First-principles data

At the SevenNet-0 (machine-learned potential) level, LiAg3C2O6 (P1) shows a cell volume per atom of 13.1 Å^3/atom. At the EAM (force field) level, Cu3Au-type PtCu$_{3}$ shows a cell volume per atom of 11.8 Å^3/atom. According to PET-OMAD-S (machine-learned potential), Sn3Si (P-4m2) has a cell volume per atom of 30.6 Å^3/atom. At the DFT (PBE) level, PtCuAl$_{4}$ (I422) shows a cell volume per atom of 15.7 Å^3/atom. According to EAM (force field), palladium (Fd-3m) has a cell volume per atom of 15.5 Å^3/atom. Experiment gives Pd (Fm-3m) a volume of 14.71 Å³/atom (diffraction). According to PET-OMat-S (machine-learned potential), NiAs-type PtBi (P63/mmc) has a cell volume per atom of 23.6 Å^3/atom. As measured, PtBi (P63/mmc) has a volume of 22.13 Å³/atom (diffraction). According to DFT (PBE), GaAl$_{2}$As$_{3}$ (Imm2) has a cell volume per atom of 23.7 Å^3/atom. At the MACE-MPA-0 (machine-learned potential) level, Pb$_{2}$ZrHfO$_{6}$ (Pmm2) shows a cell volume per atom of 14.9 Å^3/atom.